Calculated properties

According to optB88-vdW, monoclinic hafnium(IV) oxide (P2$_1$/c, #14) has an electron effective mass m* of 1.26 m₀.
According to PET-OMat-S (machine-learned potential), ScTaSn$_2$ (Pmn2$_1$, #31) has a G$_H$ of 27.85 GPa, an E$_{VRH}$ of 76.18 GPa, a polycrystalline Poisson's ratio ν (Hill average) of 0.368, a polycrystalline longitudinal elastic wave velocity v$_l$ of 3.906 km/s, a speed of sound (shear waves, polycrystal) of 1.787 km/s and a Debye temperature Θ$_D$ from the average sound velocity of 213.8 K.
According to WC, Ta2NbGe6 (C222) (+2% biaxial strain in the (010) plane) has an electronic DOS in a window of about ±0.2 eV centered on the Fermi energy of 0.394 states/eV per atom.
According to DFT-PBEsol, Si$_2$P$_2$O (Cmc2$_1$, #36) has a ΔE$_f$ of -0.8 eV atom⁻¹.
According to MACE-MPA-0 (machine-learned potential), TaWCN (Pmm2, #25) has a G$_H$ of 114.3 GPa and an E$_{VRH}$ of 304.5 GPa.
At the MACE-MPA-0 (machine-learned potential) level, LuYO3 (P3m1) shows a G$_H$ of 49.01 GPa, an E$_{VRH}$ of 133.0 GPa, an elastic constant C$_{11}$ of 263.9 GPa, an elastic constant C$_{12}$ of 148.4 GPa, an elastic constant C$_{13}$ of 104.1 GPa and an elastic constant C$_{33}$ of 191.9 GPa.
At the DFT (LDA) level, Li$_2$PtGa (F$\bar{4}$3m, #216) shows an electronic DOS in a window of about ±0.2 eV centered on the Fermi energy of 0.326 states/eV per atom and an average electron speed at the Fermi level of 8.869 10⁵ m/s.
According to PET-OMat-S (machine-learned potential), Fe$_2$CoPt (Cmcm, #63) has a ΔE$_f$ of -0.1 eV atom⁻¹.
According to DFT-r2SCAN, Nb$_3$TaCN$_3$ (Pmm2, #25) has a volume of 11 Å3/atom.
At the DFT-PBE level, CdInGaO$_4$ (Imma, #74) (-1.5% equibiaxial strain in (100)) shows an electron effective mass m* of 0.17 m₀.
At the DFT-PBE level, Cd2HgTe3 (C222) shows a cell parameter a of 6.632 Å, a b of 19.89 Å, a length of lattice vector c of 6.631 Å, a mass per unit volume of 6.137 g/cc, an average nearest-neighbour interatomic distance of 2.869 Å and a d$_{min}$(Te–first shell) of 2.867 Å.
According to DFT-PBE, LaYPt$_4$Ga$_4$ (P4mm, #99) (ε$_{biax}$ = +2% in the (001) plane, all other strains zero) (remark: doubtful) has a DOS(E$_F$) of 0.671 states/eV per atom.
According to DFT-PBE, cubic CaTiO3 (Pm-3m) has a calculated band gap E$_g$ of 1.9 eV. Measurements on CaTiO3 (perovskite, Pnma) find a band gap of 3.56 eV.
At the DFT-PBEsol level, Co6ZrSiGe5 (P-6m2) (+0.5% uniaxial strain along [1-100]) shows a strain averaged over the two transverse directions of -0.108 %.
At the SCAN level, a free-standing 2D crystal of diantimony trisulfide (biaxial in-plane strain ε = -1%) shows a calculated minimum direct energy gap of 1.209 eV.
At the DFT-PBE level, LaGaO3 (Imma) shows a ΔE relative to R$\bar{3}$c of -0.61 meV/atom.
According to DFT-PBEsol, FeVO$_3$ (R3c, #161) (remark: doubtful) has a volume of 10 Å3/atom.
According to DFT-r2SCAN, MnCoPt3Ni3 (P-4m2) has a net spin moment of 0.2 μB per atom.
At the DFT-PBEsol level, a free-standing 2D crystal of Sn$_2$SSe (in the unit cell of Ge$_2$SSe) shows an EA of 3.2 eV.
At the DFT-PBE level, Li$_2$HfWO$_6$ (R3, #146) (remark: doubtful) shows a hole conductivity effective mass (directional harmonic mean) of 2.204 m₀.
At the DFT-PBEsol level, BaMnS$_3$ (P6$_3$/mmc, #194) shows an electronic DOS in a window of about ±0.2 eV centered on the Fermi energy of 0.334 states/eV per atom, a near-E$_F$ spin polarization of -0.67 % and a highest spin magnetic moment among all atomic sites of 2.673 Bohr magnetons.
According to DFT-PBEsol, NaSnS2 (Fd-3m) has a mass per unit volume of 3.981 g/cc, an average nearest-neighbour interatomic distance of 2.752 Å and a cell parameter a of 11.12 Å.
At the DFT-PBEsol level, CdHg$_4$S$_4$Te (R3m, #160) shows a calculated band gap E$_g$ of 0.0 eV.
At the DFT-PBE level, WMo$_7$N$_8$ (Cm, #8) (at a pressure of 3 GPa) shows a cell parameter a of 9.933 Å, a b of 5.714 Å, a length of lattice vector c of 5.658 Å, a mass per unit volume of 10.01 g/cc, an average nearest-neighbour interatomic distance of 2.148 Å and a d$_{min}$(W–first shell) of 2.166 Å.
According to PBE+D3(BJ), TaZrS4 (P2/m) has an electronic DOS in a window of about ±0.2 eV centered on the Fermi energy of 0.341 states/eV per atom.
According to MACE-MPA-0 (machine-learned potential), W$_2$TeO$_9$ (P$\bar{3}$m1, #164) has an elastic constant C$_{44}$ of 180.3 GPa, a polycrystalline Poisson's ratio ν (Hill average) of 0.243, a polycrystalline longitudinal elastic wave velocity v$_l$ of 7.334 km/s, a speed of sound (shear waves, polycrystal) of 4.273 km/s and a Debye temperature Θ$_D$ from the average sound velocity of 582.7 K.
According to DFT-r2SCAN, a free-standing 2D crystal of manganous bromide (remark: not the ground state) has an average nearest-neighbour interatomic distance of 2.695 Å, a thickness excluding van der Waals radii of 3.017 Å, a cell parameter a of 3.868 Å and an average Mn-site bond length (6 nearest neighbors) of 2.695 Å.
According to rev-vdW-DF2, Zr$_2$CN (R$\bar{3}$m, #166) (-1% equibiaxial strain in (0001)) has an electronic DOS in a window of about ±0.2 eV centered on the Fermi energy of 0.255 states/eV per atom and an average electron speed at the Fermi level of 8.097 10⁵ m/s.
At the MACE-MPA-0 (machine-learned potential) level, zirconium(IV) silicate (F$\bar{4}$3m, #216) shows a volume of 24 Å3/atom. In experiments on ZrSiO4 (I41/amd), the volume is 10.99 Å³/atom (diffraction).
According to DFT-PBE, hexagonal barium zirconium selenide (at a pressure of 3 GPa) has a frequency of the lowest Γ-point optical mode (negative values denote imaginary frequencies) of -30.71 cm⁻¹.
At the DFT-PBE level, gallium(III) antimonide (uniaxial [111] strain of +3%) shows an E(ε) − E(0) of 6.668 meV/atom and a stress along the uniaxial loading direction (positive for tension) of 2.494 GPa.
According to HSE06@PBE, Mg$_3$ZnO$_4$ (Imm2, #44) (uniaxial [100] strain of +2%, laterally clamped) has a calculated band gap E$_g$ of 4.0 eV.